niobium(III) nitride [Fm-3m] was studied in r2SCAN meta-GGA, where its atomic volume equals 10.7 Å3/atom. In experiments on NbN (Fm-3m), the volume is 10.47 Å³/atom (diffraction).
Ga [Cmce] was studied in r2SCAN meta-GGA, where its atomic volume equals 19.4 Å3/atom. In experiments on Ga (Cmce), the volume is 19.47 Å³/atom (diffraction).
Ag4CuNiSb2 [Pmm2] was studied in DFT (PBE), where its atomic volume equals 17.9 Å3/atom.
Within PET-MAD-S 1.6 (machine-learned potential), K4GaTaCl12 [R-3m] is found to have an atomic volume of 27.7 Å3/atom.
Within DFT (PBEsol), WSiC2 [I-42d] (-2% (001) biaxial strain) is found to have an atomic volume of 11.4 Å3/atom.
AlBN2 [P3m1] was studied in PET-OMAD-S (machine-learned potential), where its atomic volume equals 8.2 Å3/atom.
PbFCl-type BaFCl (uniaxial strain ∥ [110]: +0.5%) was studied in PET-OMAD-S (machine-learned potential), where its atomic volume equals 22.7 Å3/atom. In the lab, unstrained BaFCl (P4/nmm) shows a volume of 23.25 Å³/atom (diffraction).
Within PW91, vacancy-ordered double perovskite caesium hexachloroplumbate(IV) (P = 6 GPa) is found to have an atomic volume of 26.3 Å3/atom. In experiments on Cs2PbCl6 (Fm-3m) at ambient pressure, the volume is 31.57 Å³/atom (diffraction).
Within EAM (force field), TiTaAl6 [Cmmm] (-3% (010) biaxial strain) is found to have an atomic volume of 16.8 Å3/atom.
Within MACE-MPA-0 (machine-learned potential), CaPbHf2O6 [P4/mmm] is found to have an atomic volume of 14.1 Å3/atom.
EuYRu4Al6 [P6/mmm] was studied in MACE-MPA-0 (machine-learned potential), where its atomic volume equals 17.5 Å3/atom.
Within rigid-ion Morse (force field), ordered Ba2Zr0.5Ti0.5SnO6 [I4/mmm] (+1% (100) biaxial strain) is found to have an atomic volume of 14.1 Å3/atom.
ruthenia [Pa-3] (P = 3 GPa) was studied in DFT (PBE), where its atomic volume equals 9.5 Å3/atom. In the lab, RuO2 (P42/mnm) at ambient pressure shows a volume of 10.45 Å³/atom (diffraction).
ordered Sn0.5Si0.5O2 [Pc] (+1.5% (001) biaxial strain) was studied in DFT (PBEsol), where its atomic volume equals 17.7 Å3/atom.
Within DFT (PBE), rocksalt lanthanum monoantimonide [Fm-3m] is found to have an atomic volume of 35.1 Å3/atom. In the lab, LaSb (Fm-3m) shows a volume of 34.35 Å³/atom (diffraction).
Within GFN1-xTB (tight binding), AlB3N3As [P3m1] (P = 1 GPa) is found to have an atomic volume of 10.9 Å3/atom.
PtPdNi2Si4 [Pm] was studied in SevenNet-0 (machine-learned potential) (remark: doubtful: it relaxed to a cell whose proportions differ from the given one's by over 8%), where its atomic volume equals 13.7 Å3/atom.
Within PET-MAD-S 1.6 (machine-learned potential), ordered ZnS0.2Te0.8 [R3m] is found to have an atomic volume of 26.7 Å3/atom.
Pb3Sn2ZnSe6 [P4mm] was studied in r2SCAN meta-GGA, where its atomic volume equals 27.5 Å3/atom.
Within MEAM (force field), aluminium nitride (uniaxial strain ∥ [1-100]: -0.5%) is found to have an atomic volume of 10.4 Å3/atom. When unstrained AlN (P63mc) is measured, the volume is 10.43 Å³/atom (diffraction).
Sn3Si3P8 [P-6] (at 0.5 GPa) was studied in PET-OMat-S (machine-learned potential), where its atomic volume equals 25.3 Å3/atom.
Within r2SCAN meta-GGA, Ru3Pd2Ge2Si3 [Cmmm] (P = 1.5 GPa) is found to have an atomic volume of 13.4 Å3/atom.
LiSrGaP2 [I-4m2] (uniaxial strain ∥ [110]: -1%) was studied in DFT (PBEsol), where its atomic volume equals 19.1 Å3/atom.
Within r2SCAN meta-GGA, ordered Ga0.5Al0.5N [P3m1] (+1% (0001) biaxial strain) is found to have an atomic volume of 11.1 Å3/atom.
Within PET-OMat-S (machine-learned potential), Ge3SiO8 [P2/m] (-0.8% uniaxial strain along [001]) is found to have an atomic volume of 9.3 Å3/atom.
Within DFT (PBE), Li2ZrTeO6 [R3] (+0.8% (0001) biaxial strain) is found to have an atomic volume of 11.2 Å3/atom. Experimentally, unstrained Li2ZrTeO6 (R3) has a volume of 10.70 Å³/atom (diffraction).
lithium scandium tetrafluoride [R-3m] was studied in DFT (PBEsol), where its atomic volume equals 11.0 Å3/atom.
Within DFT (PBE), cubic tantalum(IV) carbide is found to have an atomic volume of 11.2 Å3/atom. As measured, it has a volume of 11.04 Å³/atom (diffraction).
Cu2CaSiTe4 [I-42m] was studied in DFT (PBEsol), where its atomic volume equals 28.9 Å3/atom.
Within DFT (PBE), Y4PO4Cl [C2/m] is found to have an atomic volume of 18.1 Å3/atom.
YIn4N5 [I4/m] (+1.5% (001) biaxial strain) was studied in DFT (PBEsol), where its atomic volume equals 13.2 Å3/atom.
Li4BaMgSi2 [Pmm2] (-3.6% (100) biaxial strain) was studied in DFT-LDA, where its atomic volume equals 18.8 Å3/atom.